When Nb2O5 (I4/mmm) is calculated with GGA-PBEsol, the mean atomic volume is 18.8 Å³/atom. Measurements on Nb2O5 (C2/c) find a volume of 11.91 Å³/atom (diffraction).

We ran r²SCAN on orthorhombic ordered CdSe0.25Te0.75 (Pmm2) (-4.5% biaxial strain parallel to (100)) and found that its mean atomic volume is 32.0 Å³/atom.

When rhombohedral Y4Ti3SnO14 (R-3m) is calculated with GGA-PBEsol, the mean atomic volume is 11.8 Å³/atom.

We ran GGA-PBEsol on Zr4NbN5 (R-3m) and found that its mean atomic volume is 11.5 Å³/atom.

We ran EAM (force field) on monoclinic Ni3Cu5 (P2/m) (+0.75% biaxial strain parallel to (010)) and found that its mean atomic volume is 11.7 Å³/atom.

When rhombohedral Pb4SnSe5 (R-3m) is calculated with GGA-PBE, the mean atomic volume is 29.6 Å³/atom.

When HfZrN (Cmmm) is calculated with PET-OMat-S (machine-learned potential), the mean atomic volume is 15.8 Å³/atom.

We ran PBE+D3 on InGa2SbAs2 (P3m1) and found that its mean atomic volume is 27.5 Å³/atom.

When Ba2HfO4 (I4/mmm) is calculated with PET-MAD-S 1.6 (machine-learned potential), the mean atomic volume is 16.7 Å³/atom.

We ran rev-vdW-DF2 on rhombohedral YbGePBr (R3m) and found that its mean atomic volume is 24.9 Å³/atom.

We ran DFT-LDA on diamond cubic Si (Fd-3m) and found that its mean atomic volume is 19.7 Å³/atom. As measured, Si (Fd-3m) has a volume of 20.02 Å³/atom (298 K, diffraction).

When trigonal Ti4Al2CN (P-3m1) is calculated with GGA-PBEsol, the mean atomic volume is 13.3 Å³/atom.

We ran GGA-PBEsol on orthorhombic Ca2MgZnN2I2 (Cmm2) and found that its mean atomic volume is 24.2 Å³/atom.

When trigonal Mg6S3SeTe2 (P3m1) is calculated with PET-OMAD-S (machine-learned potential), the mean atomic volume is 26.4 Å³/atom.

We ran GGA-PBE on CsK2ScV2O8 (P-3m1) (-3% uniaxial strain along [11-20]) and found that its mean atomic volume is 16.5 Å³/atom.

When SrSc2PbO6 (R32) is calculated with GGA-PBE, the mean atomic volume is 13.6 Å³/atom.

When rhombohedral Zr3CN (R-3) (-1.6% axial strain in the [0001] direction) is calculated with PET-MAD-S 1.6 (machine-learned potential), the mean atomic volume is 14.8 Å³/atom.

We ran GGA-PBE on cubic Ta6PtAl (Pm-3) and found that its mean atomic volume is 17.5 Å³/atom.

When rhombohedral CdZnSSe (R3m) is calculated with rev-vdW-DF2, the mean atomic volume is 24.3 Å³/atom.

When Co2NiSi6 (I4/mmm) is calculated with GFN1-xTB (tight binding), the mean atomic volume is 14.0 Å³/atom.

When monoclinic Au2CuSn3 (C2/m) is calculated with MACE-MPA-0 (machine-learned potential), the mean atomic volume is 22.4 Å³/atom.

When monoclinic Mn3Fe3Ga2 (C2/m) (+1.6% biaxial strain parallel to (010)) is calculated with GGA-PBEsol, the mean atomic volume is 11.6 Å³/atom.

We ran r²SCAN on cubic ZrAl3 and found that its mean atomic volume is 17.0 Å³/atom. Measurements on ZrAl3 (I4/mmm) find a volume of 17.28 Å³/atom (diffraction).

We ran SevenNet-0 (machine-learned potential) on tetragonal Pt2Cu3 (I4/mmm) (remark: doubtful: it relaxed to a cell whose proportions differ from the given one's by over 8%) and found that its mean atomic volume is 13.3 Å³/atom.